Calculated properties

CuZnAuSnS4 (I-4, no. 82), (100) facet
functional: r2SCAN+rVV10
surface energy σ: 0.6 J/m^2

CaTi2O4-type Fe3O4
functional: r2SCAN+U
largest atomic magnetic moment: 3.89 μ_B
volume magnetization μ0M: 0.00 T
energy gain of the FM state over the most stable alternative spin configuration: -106 meV per magnetic atom
expt.: Fe3O4 (Fd-3m): ordered moment = 4 μB (powder, for Fe, 298 K, A (tetrahedral) site, room temperature uncertain), saturation magnetisation = 0.599 T

DyPt3Si2 (Imma, no. 74)
functional: r²SCAN
mean atomic volume: 17 Å3/atom

MgCdGe (P-62m, no. 189)
functional: r²SCAN
formation energy per atom: -0.1 eV per atom

BaCaFeF7 (P21/c), (11-1) surface
functional: r2SCAN+U
surface energy σ: 0.5 J/m^2

Ta3AsTe3 (P63/m, no. 176)
functional: GGA-PBEsol
shear modulus: 56 GPa
tensile modulus: 138 GPa

Ag8Se (I4/mmm, no. 139)
functional: HSE
crystal density: 9.59 g cm⁻³
energy relative to the most stable decomposition products: 47 meV/atom

InAsO3 (R3m, no. 160)
functional: r²SCAN
B0: 89 GPa

Hf(CN2)2 (Pbcn)
functional: HSE
computed smallest direct band-gap energy Eg,dir: 3.86 eV

HgZnTe2 (P-4m2)
functional: a fit to the RPA's screening (on r2SCAN's bands)
reciprocal screening length: 1.15 Å⁻¹

Ca2Nb2O7 (P21/c)
functional: r²SCAN
formation energy per atom: -3.1 eV per atom
expt.: Ca2Nb2O7 (P21): formation enthalpy = -3346 kJ/mol, or -3.153 eV/atom (298.15 K)

CaCN2 (R-3m)
functional: r2SCAN+rVV10
crystal density: 2.32 g cm⁻³
cohesive energy: 5.94 eV per atom
expt.: density = 2.29 g/cm³ (given as specific gravity)